According to HSE06, Heusler TiPd2Sn in Fm-3m (remark: doubtful: it includes the strain energy of another functional's geometry) has a formation enthalpy of -0.8 eV per atom. At the r²SCAN level, ordered MgSi0.5Ge0.5P0.5Sb1.5 in P1 (remark: doubtful) shows a mean electronic dielectric constant ε∞ of 11.44 and an orientationally averaged refractive index in the long-wavelength limit of 3.382. At the PBEsol level, Zr2AgIn in Pmmm shows an average volume per atom of 20 Å^3/atom. At the r2SCAN+D4 level, Ga3AlN3Sb in Cm (biaxially strained by +2.4% in the (001) plane) (remark: doubtful: the gap is so narrow that the bands may be crossed or inverted) shows a computed bandgap energy of 0.0 eV. At the HSE06 level, Cs2KRbAu2P2 in Pm shows a harmonic average of the effective mass of holes over crystal directions of 1.639 m₀ and an energy of mixing ΔE_mix (reference states: Cs3RbAu2P2 and K3RbAu2P2, both in space group Pm) of 9.439 meV per atom. According to rVV10, LaSbS2F2 in Pmn21 has a formation enthalpy of -2.3 eV per atom. At the SevenNet-l3i5 (machine-learned potential) level, Zr5TaIr2 in P-4m2 shows an average volume per atom of 20 Å^3/atom. According to PBEsol, VFeCoSi in F-43m (remark: without LO-TO splitting) has a highest-frequency Γ mode without LO–TO splitting of 345 cm-1. At the vdW-DF2 level, CdInAsS in R3m shows a formation enthalpy of -0.5 eV per atom. At the SCAN level, TaNb2N3 in P63/mmc shows a computed bandgap energy of 0.0 eV. According to HSE06, kesterite Ag2ZnSiS4 has an average electron effective mass of 0.23 m₀. According to PET-OMat-S (machine-learned potential), In2GaAl3N6 in P3m1 has a formation enthalpy of -0.7 eV per atom. According to SG4, Ta2MoGa in P4/mmm has an average volume per atom of 16 Å^3/atom. At the r²SCAN level, SrZn2Ge2 in C2/m (remark: doubtful) shows a room-temperature resistivity of 59 micro-ohm cm. Experimentally, SrZn2Ge2 (I4/mmm) has a resistivity of 53.6 μΩ cm (single crystal, in the basal plane, 295 K, four-probe). According to r²SCAN, Zn6S5Te in Cm (+2% [010] uniaxial strain, lateral dimensions fixed) has a strain energy Es of 3.174 meV per atom and a uniaxial stress (tension positive) of 2.382 GPa. At the LDA level, TiTaNbAl in F-43m (on the lattice of TiTaMoAl) shows a frequency of the lowest Γ-point optical mode (negative values denote imaginary frequencies) of 150.2 cm-1. According to MS-PBEl, CaRu3B2 in P6/mmm has a formation enthalpy of -0.2 eV per atom. According to sX-LDA, La3AlO in Pm-3m ([110], [001] shear strain component = +3.38%) has a DOS near EF (about ±0.2 eV) of 0.385 states/eV per atom, a strain energy Es of 3.383 meV per atom and a shear component of the stress tensor of 1.310 GPa. At the PET-OMAD-S (machine-learned potential) level, CsLiCuAgBr4 in C2 shows a formation enthalpy of -1.1 eV per atom. According to SOGGA, ordered In0.25Ga0.5Al0.25As in I-4 (remark: without LO-TO splitting) has a highest-frequency Γ mode without LO–TO splitting of 342 cm-1. At the LDA level, ordered Hg0.6Zn0.4Te in I-4m2 (remark: doubtful: it includes the strain energy of another functional's geometry) shows a formation enthalpy of -0.2 eV per atom. At the HSE06 level, CdAs2 in I4122 shows a computed bandgap energy of 0.9 eV. Measurements on it find a band gap of 1.0 eV (tetragonal). At the r²SCAN level, Ti2S in P63/mmc shows a DOS near EF (about ±0.2 eV) of 0.701 states/eV per atom. At the EAM (force field) level, TaAuCu in P-6m2 shows a frequency of the lowest Γ-point optical mode (negative values denote imaginary frequencies) of -46.01 cm-1. According to HSE06, ordered MgSi0.5Ge0.5Bi2 in I-4 has a computed bandgap energy of 0.0 eV. According to HSE03, BaCu2S2 in I41/amd (-3% biaxial (001) strain at constant perpendicular cell length) has a computed bandgap energy of 2.4 eV. Measurements on unstrained BaCu2S2 (α, Pnma) find a band gap of 2.3 eV. According to PET-MAD-S 1.6 (machine-learned potential), ordered Sn0.25Ge0.75S2 in P-4 has a shear modulus (VRH average) of 14.60 GPa, a polycrystalline Young's modulus (Hill) of 36.13 GPa, a stiffness matrix element C11 of 40.24 GPa, a stiffness matrix element C12 of 2.75 GPa, a stiffness matrix element C13 of 23.27 GPa and a stiffness matrix element C33 of 42.29 GPa. According to PBEsol+DMFT, Nb10MnRe in I4/mmm has a maximum dynamically screened moment of a d shell in the paramagnetic state of 0.402 Bohr magnetons, a largest instantaneous d-shell moment m_inst of 2.081 Bohr magnetons and a quasi-particle mass in units of the bare band mass of 1.147. According to optB88-vdW, CuGaSe2 in P3m1 (remark: doubtful) has an avg. Fermi velocity vF of 2.411 10⁵ m/s. According to BLYP, SrZnC2O6 in R-3 (biaxially strained by +1.5% in the (10-10) plane) has an average volume per atom of 13 Å^3/atom. According to PBEsol, SrAgIn in Imm2 (biaxially strained by -1.5% in the (001) plane) has a frequency of the lowest Γ-point optical mode (negative values denote imaginary frequencies) of 64.41 cm-1. According to PBEsol, In3Ga2Al2N7 in I-4m2 (remark: doubtful) has a mean electronic dielectric constant ε∞ of 6.907 and an orientationally averaged refractive index in the long-wavelength limit of 2.628.